Mg2Cd2S3Se (P4/mmm) by DFT (r2SCAN) -> volume 20 Å³/atom
HfVN$_{2}$ (#59) by DFT (PBEsol) (remark: not the ground state; doubtful) -> volume 10 Å³/atom
TaZr$_{2}$Ru$_{4}$Ge$_{2}$Si$_{2}$ (#71) by DFT (PBEsol) -> volume 15 Å³/atom
MgTiN2 (R-3m) by hybrid DFT (HSE06) -> volume 10 Å³/atom
Zr$_{2}$NiPt (#26) by DFT (PBEsol) -> volume 18 Å³/atom
LiScTaCoCu$_{2}$Al$_{3}$ (#6), +1.6% isotropic strain within the (001) plane by hybrid DFT (HSE06) -> volume 15 Å³/atom
Fe2MnPt (Fm-3m) by rVV10 -> volume 13 Å³/atom
HNiS2 (Pmn21) by r2SCAN+D3(BJ) -> volume 14 Å³/atom
InN (#187) by MS2 -> volume 13 Å³/atom; vs expt.: InN (P63mc): volume 15.39 Å³/atom (diffraction)
C$_{7}$H$_{5}$Br$_{2}$NO$_{2}$ (#2), under 3 GPa by HSE06+D3(BJ) -> volume 10 Å³/atom; vs expt.: C7H5Br2NO2 (P-1) at ambient pressure: volume 12.35 Å³/atom (293 K, diffraction)
TiMo$_{3}$ (#225), +3% isotropic strain within the (111) plane by EAM (force field) -> volume 17 Å³/atom
ZnSe (#186), -0.8% [11$\bar{2}$0] uniaxial strain by PET-MAD-S 1.6+D3(BJ) (machine-learned potential) -> volume 22 Å³/atom; vs expt.: unstrained ZnSe (F-43m): volume 22.76 Å³/atom (diffraction)
Ru$_{3}$Ni$_{2}$Co$_{2}$ (#166) by MACE-MPA-0 (machine-learned potential) -> volume 12 Å³/atom
W2MoCo (R-3m) by MACE-MPA-0 (machine-learned potential) -> volume 15 Å³/atom
Rb$_{3}$TaSeTe$_{3}$ (#160) by DFT (r2SCAN) -> volume 42 Å³/atom
C$_{2}$H$_{6}$N$_{10}$O$_{2}$ (#2) by r2SCAN+D3(BJ) -> volume 9 Å³/atom; vs expt.: volume 8.77 Å³/atom (298 K, diffraction)
Fe3C (R-3c), spins parallel by OFR2 -> volume 10 Å³/atom; vs expt.: Fe3C (Pnma): volume 9.70 Å³/atom (300 K, diffraction)
Nb$_{3}$HfO$_{8}$ (#47), +2% [100] uniaxial strain by DFT (PBEsol) -> volume 12 Å³/atom
A15 Ta$_{3}$Sb by LAK -> volume 19 Å³/atom; vs expt.: volume 18.24 Å³/atom (diffraction)
Gd$_{3}$AlO (#115), under 3 GPa by HSE12s -> volume 21 Å³/atom
YCu$_{2}$Si (#63) by DFT (r2SCAN) -> volume 16 Å³/atom
CoCuIn (I4mm), at 8 GPa by N12 -> volume 13 Å³/atom
Mg$_{4}$Nb$_{2}$S$_{9}$ (#176) by TM -> volume 20 Å³/atom
Cd$_{2}$HgZnS$_{4}$ (#8) by DFT (PBEsol) -> volume 23 Å³/atom